Simulation summary

1. silicon monotelluride (SiTe) [C2, No. 5], uniaxial [100] strain of -0.5%: vdW-DF3-opt2 cell volume per atom 30 Å3/atom
2. Ti4V5 [I4/mmm]: PET-OMat-S (machine-learned potential) formation enthalpy 0.1 eV/atom
3. CsO2Cl [Cmcm, No. 63], under biaxial strain of -3% in the (100) plane: HSE06 electron band mass 0.74 mₑ
4. Rh3Te4 [C2/m]: r2SCAN formation enthalpy -0.4 eV/atom
5. UCuAs2 [P4/nmm, No. 129], under biaxial strain of +1% in the (001) plane: PBEsol (001) out-of-plane strain -1.271 %
6. ZrTaNbMoS8 [Pmm2, No. 25]: HSE06+D3(BJ) formation enthalpy -1.3 eV/atom
7. HfCrN [P4/nmm, No. 129], uniaxial [001] strain of +1%: PBEsol+DMFT calculated E_gap 0.0 eV
8. BaCuPb2 [Cmcm]: r2SCAN N(E) within ~0.2 eV of E_F 0.459 states/eV per atom, G_VRH 22.24 GPa, Young's modulus E in the Hill approximation 56.89 GPa, Voigt-Reuss-Hill Poisson ratio ν_VRH 0.279, speed of sound (longitudinal, polycrystalline) 2.901 km s⁻¹, polycrystalline transverse sound velocity 1.606 km s⁻¹
9. AlB4P3As2 [R3m, No. 160]: SCAN cell volume per atom 14 Å3/atom
10. CsMg2Cd2As3 [P4mm, No. 99]: WC (remark: doubtful) electron band mass 0.17 mₑ
11. B5AlN4P2 [R3, No. 146]: r2SCAN0 calculated E_gap 4.3 eV
12. CoIn2GeO6 [R3]: rMS-RPBEl (remark: doubtful: it includes the strain energy of another functional's geometry) formation enthalpy -1.3 eV/atom
13. RuCuAl4 [C2/m, No. 12]: revTPSS N(E) within ~0.2 eV of E_F 0.218 states/eV per atom
14. ordered Zn0.2Cd0.8S0.8Se0.2 [P1, No. 1], uniaxial [010] strain of -0.5%: PBEsol cell volume per atom 24 Å3/atom
15. HfNbC2 [P4/mmm]: r2SCAN calculated E_gap 0.0 eV
16. La2AgAuO4 [P-1, No. 2], uniaxial [010] strain of +1%: r2SCAN strain energy per atom 0.403 meV/atom, σ (uniaxial, tension positive) 0.806 GPa
17. C3S (Ca3SiO5) [I4/mcm, No. 140]: SevenNet-0 (machine-learned potential) formation enthalpy -3.0 eV/atom [experimental value: Ca3SiO5 (phase not stated): formation enthalpy -2931 kJ/mol (298 K)]
18. Tl3SeO3F3 [R3m, No. 160]: AK13 (remark: doubtful) m_h* (harmonic average over directions) 2.921 mₑ
19. Pt3Cu2 [R-3m]: LDA N(E) within ~0.2 eV of E_F 0.903 states/eV per atom
20. ordered Ge0.25Si0.75 [P-4m2, No. 115]: HSE06 (remark: doubtful: it includes the strain energy of another functional's geometry) formation enthalpy 0.0 eV/atom
21. Ga7AlSe5S3 [P3m1]: r2SCAN+D3(BJ) cell volume per atom 23 Å3/atom
22. α-AgSbS2 [C2/c], +2.4% biaxial strain in the (100) plane: PBEsol cell volume per atom 23 Å3/atom [experimental value: unstrained AgSbS2 (C2/c): volume 23.17 Å³/atom (diffraction)]
23. Mo3Nb [Cmcm, No. 63]: PET-OMat-S (machine-learned potential) (remark: without LO-TO splitting) highest Γ-point phonon frequency 260 1/cm
24. IrNi5 [P-62m], at 8 GPa: r2SCAN cell volume per atom 11 Å3/atom
25. C2H3AuClN [P21/m], at 0.5 GPa: optB88-vdW m_h* (harmonic average over directions) 2.595 mₑ
26. VMnIrCo [Pmmm, No. 47]: N12 calculated E_gap 0.0 eV
27. Co7Sn [Fm-3m, No. 225], constrained to the Rh7Sn lattice: PBEsol N(E) within ~0.2 eV of E_F 1.820 states/eV per atom, degree of spin polarisation around E_F -75.63 %, maximum spin magnetic moment on a single atom 1.988 Bohr magnetons
28. Ti6Si2BC [C2/m, No. 12]: vdW-DF-cx (remark: doubtful: it includes the strain energy of another functional's geometry) formation enthalpy -0.8 eV/atom
29. PuIn3 [Pm-3m, No. 221]: PBEsol total magnetic moment per atom 0.0 μB per atom
30. HfTa2C [Cmmm, No. 65]: SG4 N(E) within ~0.2 eV of E_F 0.476 states/eV per atom, average band velocity magnitude at E_F 3.978 10⁵ m/s
31. Sn3ZnO4 [Amm2, No. 38]: GW (G₀W₀@r2SCAN) calculated E_gap 1.5 eV
32. ReRh5Ni2 [I4/mmm, No. 139]: PBEsol total magnetic moment per atom 0.1 μB per atom